DFT results

cesium tantalate (Cmcm, #63) | DFT-r2SCAN | ρ$_{calc}$: 5.55 g/cc | cohesive energy E$_{c}$: 6.07 eV atom⁻¹
RbAuI3 (C2/m) | r²SCAN+rVV10 | cell volume per atom: 39.7 Å^3/atom; vs measured: volume = 40.85 Å³/atom (295 K, diffraction)
Li3Cu2Si (P-3m1) | r²SCAN+rVV10 | cell volume per atom: 12.6 Å^3/atom
Mo$_{3}$Ir$_{4}$Sn$_{8}$ (P-3m1, #164) | DFT-r2SCAN | a* − b*: 1